Computed values

| formula | symmetry | system | theory | remark | result | experimental value |
|---|---|---|---|---|---|---|
| Hf-Ti-Ag compound HfTiAg2 | #99 | - | PET-MAD-S 1.6 (machine-learned potential) | - | bulk modulus B 125 GPa | - |
| AlB2-type HfB2 | P6/mmm | - | PBEsol | without LO-TO splitting | highest optical phonon frequency at Γ 821 cm⁻¹ | - |
| CdPtH6 (cadmium platinum hydride) | #148 | - | r2SCAN | - | ρ_calc 6.933 g/cm^3; mean nearest-neighbour (NN) spacing 1.685 Å; lattice constant a 4.628 Å; c 12.15 Å; average Cd-site bond length (6 nearest neighbors) 2.040 Å | - |
| TaNb2WO6 (tantalum niobium tungsten oxide) | #146 | - | LDA | - | DOS within ~0.4 eV of E_F 0.582 states/eV per atom | - |
| hawleyite (cadmium(II) sulfide) | - | - | PET-OMat-S (machine-learned potential) | - | cell volume per atom 26 A^3/atom | volume 24.81 Å³/atom (diffraction) |
| Ce2Zn2Al4SiGe | #38 | - | PET-OMat-S (machine-learned potential) | - | cell volume per atom 19 A^3/atom | - |
| CoGe | Pnma | - | r2SCAN | - | cell volume per atom 13 A^3/atom | - |
| Rb2MnF4 | I4/mmm | - | HSE06+BSE | not the ground state | electron–hole binding energy of the lowest direct excitonic state 1.760 eV; real part of the complex refractive index at 589 nm with excitonic effects 1.484 | - |
| Ba2Sb (barium antimonide) | #139 | - | HSE06 | - | cell volume per atom 44 A^3/atom | - |
| AuGeTe4 | #12 | - | rev-vdW-DF2 | - | formation enthalpy 0.0 eV atom⁻¹ | - |
| MgZnSeTe | Cc | - | PET-OMAD-S (machine-learned potential) | - | bulk modulus B 46 GPa | - |
| MoSi2-type Au2Al | #139 | - | PET-OMat-S (machine-learned potential) | without LO-TO splitting | highest optical phonon frequency at Γ 182 cm⁻¹ | - |
| Li4TiSnO6 (lithium titanium tin oxide) | #12 | - | PBEsol+U | doubtful: it includes the strain energy of another functional's geometry | enthalpy of mixing ΔH_mix from the Cmmm end members Li2SnO3 and Li2TiO3 20.76 meV/atom | - |
| BTe | #42 | - | PBEsol+D3(BJ) | - | lowest optical phonon frequency at Γ (imaginary shown as negative) 83.17 cm⁻¹ | - |
| InGa2PAs2 | Cm | - | r2SCAN | - | cell volume per atom 24 A^3/atom | - |
| MoTa2V3C3 (molybdenum tantalum vanadium carbide) | #156 | - | PET-OMat-S (machine-learned potential) | - | formation enthalpy -0.5 eV atom⁻¹ | - |
| HgZn2CdSSe3 | #8 | - | LDA | doubtful: it includes the strain energy of another functional's geometry | formation enthalpy -0.5 eV atom⁻¹ | - |
| RbYTe2 | R3m | - | PET-OMat-S (machine-learned potential) | - | formation enthalpy -1.4 eV atom⁻¹ | - |
| YRu2Zn2C (yttrium ruthenium zinc carbide) | #123 | - | SevenNet-0 (machine-learned potential) | - | lowest optical phonon frequency at Γ (imaginary shown as negative) 89.44 cm⁻¹ | - |
| KCuO | I4/mmm | +1.5% biaxial strain in the (001) plane | SevenNet-l3i5 (machine-learned potential) | - | cell volume per atom 21 A^3/atom | unstrained KCuO (I4/mmm): volume 19.82 Å³/atom (diffraction) |
| KAlSi (potassium aluminum silicide) | #194 | - | LDA | - | shear modulus (VRH average) 26.12 GPa; Hill-averaged Young's modulus 63.57 GPa; elastic tensor component C11 121.1 GPa; elastic tensor component C12 38.06 GPa; elastic tensor component C13 7.42 GPa | - |
| Ga5P2As3 | I-4m2 | - | LDA | - | cell volume per atom 21 A^3/atom | - |
| Ce4Mn4SiGe3 | #107 | at 20 GPa | PBEsol | doubtful: two programs disagree under PBEsol | DOS within ~0.4 eV of E_F 1.604 states/eV per atom | - |
| La-Ru-Zn-Sn compound La2Ru4ZnSn3 | #115 | in the La2Ru4ZnGe3 lattice | HSE12s+SOC | - | DOS within ~0.2 eV of E_F 0.324 states/eV per atom | - |
| Sc-Pd-Al compound Sc2PdAl3 | #166 | - | WC | doubtful: it includes the strain energy of another functional's geometry | formation enthalpy -0.7 eV atom⁻¹ | - |
| YCuAu2 | I4/mmm | - | HSE06 | - | cell volume per atom 19 A^3/atom | - |
| Li2TaBiO6 (lithium tantalum bismuth oxide) | #146 | (0001) in-plane biaxial strain of +1.5%, no out-of-plane cell relaxation | MS1 | - | calculated energy band gap 1.7 eV | - |
| GaAl2NP2 | Imm2 | at 1.5 GPa | PET-OMAD-S+D3(BJ) (machine-learned potential) | - | direction-averaged lattice contribution to the thermal conductivity at 300 K 29.96 W/m-K; direction-averaged lattice contribution to the thermal conductivity at 300 K with every element isotopically pure 30.57 W/m-K | - |
| Rh3Ag | Cmmm | on the lattice of Pd3Ag | r2SCAN | - | DOS within ~0.2 eV of E_F 1.764 states/eV per atom; average band velocity magnitude at E_F 3.003 10⁵ m/s; Drude plasma energy ħω_p averaged over directions 6.269 eV; direction-averaged ρλ 5.322 10⁻¹⁶ Ω m² | - |
| CsCdSb (cesium cadmium antimonide) | #129 | - | PBEsol | - | formation enthalpy -0.4 eV atom⁻¹ | - |
| TiMo3B4 (titanium molybdenum boride) | #25 | - | HSE06 | - | Debye temperature (elastic) 822.7 K | - |
| Ag6Au2TeSe3 | R3 | - | PBEsol | - | formation enthalpy 0.0 eV atom⁻¹ | - |